Calculated properties

formula & symmetry & system & functional & result & measured \\
\hline
MoReS2Te2 & - & nanosheet, +1.2% uniaxial strain along a shortest lattice vector & DFT (PBE) & density of states within about 0.2 eV of the Fermi level 0.530 states/eV per atom & - \\
Pd3Au3Sn2 & Amm2 & on the lattice of Co3Au3Sn2 & DFT (PBEsol) & density of states within about 0.2 eV of the Fermi level 0.372 states/eV per atom & - \\
CoMnCS & Pmn21 & - & r2SCAN meta-GGA & density of states within about 0.2 eV of the Fermi level 0.521 states/eV per atom & - \\
FeCu & P4/mmm & - & r2SCAN meta-GGA & density of states within about 0.2 eV of the Fermi level 0.480 states/eV per atom; spin polarisation near the Fermi level -43.12 %; largest spin moment on one atom 2.771 μB & Fe0.5Cu0.5 (alloy, Fm-3m): ordered moment = 2.35 μB (for Fe, low-temperature saturation magnetization) \\
Pt2Pd2GeSi3 & Pm & - & DFT (PBE) & density of states within about 0.2 eV of the Fermi level 0.267 states/eV per atom & - \\
TaNbCN & R3m & +1% biaxial strain in the (10-10) plane & DFT (PBEsol) & density of states within about 0.2 eV of the Fermi level 0.298 states/eV per atom; mean Fermi velocity 7.778 10⁵ m/s; energy relative to the unstrained cell 4.050 meV/atom; mean in-plane stress, positive in tension 5.994 GPa & - \\
NiCuAl & F-43m & on the lattice of PtCuAl & DFT (PBE) & density of states within about 0.2 eV of the Fermi level 0.537 states/eV per atom; mean Fermi velocity 6.542 10⁵ m/s; largest spin moment on one atom 0.000 μB & - \\
SrFeSnBi & I4/mmm & - & DFT (PBEsol) & density of states within about 0.2 eV of the Fermi level 1.066 states/eV per atom; largest spin moment on one atom 2.265 μB & - \\